Simulation summary

Crystal & Case & measured & Method & Remark & Result \\
\hline
gas-phase reaction Al(CH3CH(CH3)O)(CH3)2 + cyclo[NHSiH2NHSiH2] → Al(cyclo[NSiH2NHSiH2])(CH3)2 + CH3CH(CH3)OH & second reactant: a molecular model of a silazane ring of two Si; surface modeled: silicon nitride & - & PBE0-D3(BJ)//ωB97X-D3(BJ) & not checked against measurements; a structure keeps a stray imaginary mode & ΔrH(298 K) 19.7 kJ mol⁻¹ \\
monoclinic gallia & Ga-site Rh, lowest-energy configuration for each charge state & - & HSE06 & not checked against measurements & V_rel (q = +1, EF = VBM) 1.1 Å3; relaxation volume of the defect with charge +1, electron chemical potential at the CBM 8.5 Å3 \\
NH2NH adsorbed on Mo(110) precovered with 2.7 CH2CHCH2 per nm² & 1.12 nm² cell & - & r²SCAN+rVV10//rev-vdW-DF2 & the same calculation in rev-vdW-DF2 missed its lab check on clean surfaces & formation energy relative to NH₃(g) and H₂(g) 0.09 eV; coverage-induced change in adsorption energy from the clean surface (positive if weaker) 0.44 eV \\
bare Ru(0001) slab & Si atom (in CH3Cl2Si; bonded to C and 2 Cl, and to Ru of the surface) of reacted SiMeCl3 (split into CH3Cl2Si (on Ru) and Cl (on Ru)), 0.99 nm⁻² coverage & - & PBEsol ΔSCF on r²SCAN+rVV10 geometries & not checked against measurements; other products may be lower & core-level Si 2p3/2 binding-energy shift (relative to Si bonded to C and 3 Cl in gaseous SiMeCl3, after adding the adsorbate-free surface's work function) -2.99 eV \\
amorphous SiO2 with 4.1 OH per nm² & reaction Mo(CO)6 → Mo(CO)5* + CO at a full inhibitor layer of 2,2,6,6-tetramethyl-3,5-heptanedione (enol) (bound by Hthd + OH* → C11H19O2* + H2O; 1.4 per nm²), 1.45 nm² cell & - & HSE06-D3(BJ)//r²SCAN+rVV10 & not checked against measurements; one patch of a glass that a learned potential made; the reference layer relaxed to a lower form; the slab has a lower form & ΔE, separated reactants → adsorbed products 0.77 eV \\
bare Si(100) in the p(2×2) buckled-dimer reconstruction & surface Si atom (bonded to 3 Si, and to F of the adsorbate; 0.3 Å below the adsorbate-free surface's top heavy atom) beside reacted BF3 (split into BF2 (on Si) and F (on Si)), 0.85 nm⁻² coverage & - & r²SCAN on r²SCAN+rVV10 geometries & other products may be lower & Bader effective charge of silicon in the ground state 0.84 e; Bader charge on core-ionised Si, counting the hole's positive charge -0.23 e \\
L10 NbIr & - & a = 2.848, c = 3.859 Å (diffraction) & r²SCAN & the lattice has imaginary phonons at 295 K in one or more functionals & lattice parameter a 2.8623 angstrom; unit cell dimension c 3.868 angstrom \\
a-HfO₂ with a surface OH coverage of 6.7 per nm² & reaction O-H* + SiH3Me → O-SiH2Me* + H2 (SiH3Me = methylsilane), 1.19 nm² periodic slab, gas held at 10 Pa & - & transition-state theory on optB88-vdW//r²SCAN+rVV10 & r2SCAN+rVV10 missed its lab check on sticking probabilities; one patch of a glass that a learned potential made; other bonds change too & Arrhenius activation energy Ea with the adsorbed state as initial state, T = 250 °C 0.64 eV; lg(k/s⁻¹) for the reaction starting from the adsorbed state, 250 °C 4.8; common logarithm of the rate coefficient for the reverse process (per second) at 250 °C 1.0; log10 of the reactive sticking coefficient at 250 °C -5.7 \\